Simulation summary

[PET-OMat-S (machine-learned potential)] Mn4GeS8 (#216) (remark: without LO-TO splitting): highest-frequency Γ mode without LO–TO splitting = 439 cm-1
[PET-OMAD-S (machine-learned potential)] HfTiCN (#156): atomic volume = 11 Å3/atom
[DFT (LDA)] CoPd3Ni2 (Amm2): D(E) averaged from about 0.2 eV below to about 0.2 eV above EF = 1.481 states/eV per atom, spin polarization around the Fermi energy = -77.94 %, max. atomic spin moment ms = 2.022 μB
[WC] W2MoSi6 (#21), +1.5% biaxial strain in the (001) plane: atomic volume = 14 Å3/atom
[DFT-PBE] In3Al3As2Sb4 (#8), +0.75% uniaxial strain along [001]: longest Al bond length in the first coordination shell = 2.791 Å, mean ε_trans = -0.200 %
[DFT-PBE] PbLaFe2O6 (#155): magnetization M = 0.7 μ_B/atom
[PET-MAD-S 1.6 (machine-learned potential)] ordered Zr0.4Ti0.6N (#166), +3% shear strain between [0001] and [1-100]: strain-induced change in total energy = 5.410 meV atom⁻¹, shear stress τ = 5.498 GPa
[DFT-PBEsol] MnFeGa4O8 (#216), -1.2% uniaxial strain along [110] (remark: not the ground state): density ρ = 5.796 g/cm³, average distance from each atom to its closest neighbor = 1.992 Å, shortest O–neighbor distance in the first coordination shell = 1.985 Å, longest O bond length in the first coordination shell = 2.020 Å, mean ε_trans = 0.393 %
[DFT-PBEsol] BaS (#221): atomic volume = 27 Å3/atom [experiment: BaS (Fm-3m): volume 32.58 Å³/atom (diffraction)]
[r²SCAN+D3(BJ)] CdPbTe2 (#156), on the lattice of CdHgTe2 (remark: doubtful: so small a gap may close between the k-points): calculated E_gap = 0.1 eV
[GFN1-xTB (tight binding)] ordered Sn0.0625Ge0.0625Si0.875 (#111): atomic volume = 23 Å3/atom
[MACE-MPA-0 (machine-learned potential)] Pb2SnTiO6 (#44): minimum optical phonon frequency ω_min at the Γ point (imaginary modes negative) = -42.04 cm-1
[DFT (LDA)] ordered MnZr0.5Ti0.5O3 (#146) (remark: not the ground state): calculated E_gap = 1.2 eV
[PBE+U] GdNiGa2Al2 (#63): atomic volume = 18 Å3/atom
[HSEsol] HfSn3O8 (#47): calculated smallest direct gap = 2.927 eV
[GLLB-SC] T2-MgAl2C2, -2.4% biaxial strain in the (11-20) plane (remark: doubtful: the k-points may have missed a band edge, or a crossing of bands): CBM effective mass = 0.42 m0